1. NaCa$_3$Ta$_4$N$_8$ (R$\bar{3}$m), +0.75% uniaxial strain along [11-20]: r2SCAN meta-GGA atomic volume 12 Å3/atom
2. ordered Hf$_{0.8}$Zr$_{0.2}$S$_{1.2}$Se$_{0.8}$ (P3m1): TPSSh calculated minimum vertical band gap 1.897 eV
3. Mg$_4$SnSe$_5$ (R$\bar{3}$m), +3.38% shear strain between [0001] and [11-20]: HSE06 hybrid DFT calculated band gap 1.3 eV
4. SiO2 (P21/c), -3% biaxial strain in the (001) plane: PBEsol0 calculated minimum vertical band gap 8.328 eV; vs expt.: unstrained SiO2 (P42/mnm): optical gap = 8.75 eV (single crystal, 290 K, optical absorption threshold)
5. Ba$_2$GaTe$_4$ (P2$_1$/m): r2SCAN meta-GGA formation energy -1.4 eV/atom
6. CuAu-ordered CuInS$_2$ (P$\bar{4}$m2), -0.8% biaxial strain in the (001) plane: PBE0 calculated minimum vertical band gap 1.293 eV, median energy of optical transitions 6.047 eV; vs expt.: unstrained CuInS2 (chalcopyrite, I-42d): band gap = 1.5 eV
7. hexagonal SrNiO3 (P63/mmc), +1.6% biaxial strain in the (11-20) plane: AM05 E$_{strained}$ − E$_{unstrained}$ 4.257 meV atom⁻¹, half-trace of the in-plane stress tensor (compression negative) 3.644 GPa
8. Ag$_3$NbS$_3$Te (R3m): HSE12s calculated minimum vertical band gap 2.716 eV
9. CsRb$_2$CdF$_5$ (Immm), -1.5% biaxial strain in the (100) plane: HSE06 hybrid DFT calculated minimum vertical band gap 6.463 eV, E$_{strained}$ − E$_{unstrained}$ 2.557 meV atom⁻¹, half-trace of the in-plane stress tensor (compression negative) -1.127 GPa
10. Hf$_3$Pd$_2$Al$_3$ (P$\bar{6}$2m): r2SCAN meta-GGA atomic volume 18 Å3/atom
11. InPd$_4$BiSb$_2$ (Cc): HSE06 hybrid DFT density of states within about 0.4 eV of the Fermi energy 0.346 states/eV per atom
12. HfRu$_5$Si$_4$ (P4/mmm): MACE-MPA-0 (machine-learned potential) atomic volume 13 Å3/atom
13. Ti$_3$GeN$_2$ (P6$_3$/mmc), -2.25% biaxial strain in the (11-20) plane, other dimensions held: MACE-MPA-0 (machine-learned potential) E$_{strained}$ − E$_{unstrained}$ 19.81 meV atom⁻¹, half-trace of the in-plane stress tensor (compression negative) -12.62 GPa
14. Cd$_5$Hg$_2$Se$_7$ (R3m): DFT (PBEsol) formation energy -0.5 eV/atom
15. C$_{18}$H$_8$N$_4$O$_2$ (C2/m), +1% uniaxial strain along [100]: rVV10 (remark: doubtful) hole effective mass (harmonic mean over directions) 1.856 m_0
16. SrMnSO$_6$ (P312): DFT (PBEsol) formation energy -1.9 eV/atom
17. C$_8$H$_8$OS$_2$ (P$\bar{1}$): HSE06+D3(BJ) (remark: doubtful: the cell isn't fully relaxed) atomic volume 10 Å3/atom; vs expt.: volume = 10.56 Å³/atom (123 K, diffraction)
18. C$_4$H$_{10}$N$_4$O$_2$ (P2$_1$/c), +5.4% shear strain between [010] and [001]: SCAN0 calculated band gap 6.8 eV
19. VIrCoGe (P4mm): BLYP+SOC density of states within about 0.2 eV of the Fermi energy 1.222 states/eV per atom
20. CuCdAlSe$_3$ (Cm): r2SCAN meta-GGA mass density 5.105 g/cm^3, average nearest-neighbour interatomic distance 2.430 Å, a 13.47 Å, b-axis length 4.042 Å, lattice parameter c 5.815 Å, β angle of the conventional unit cell 115.4 deg
21. CoPt$_2$ (I4/mmm), -1% biaxial strain in the (001) plane: DFT (PBEsol) out-of-plane strain ε$_⊥$ for the (001) orientation 1.066 %
22. Ca$_2$Pd$_6$Ga (C2/m), +1% uniaxial strain along [100]: r2SCAN meta-GGA atomic volume 18 Å3/atom
23. ordered In$_{0.2}$Ga$_{0.8}$P$_{0.6}$Sb$_{0.4}$ (Imm2), +1.6% uniaxial strain along [001], other dimensions held: N12 E$_{strained}$ − E$_{unstrained}$ 1.763 meV atom⁻¹, uniaxial stress (+ tensile, − compressive) 1.628 GPa
24. Na$_2$SiSe$_3$ (Cmc2$_1$), +1% biaxial strain in the (001) plane: r2SCAN meta-GGA (remark: doubtful) electron effective mass m* 0.34 m_0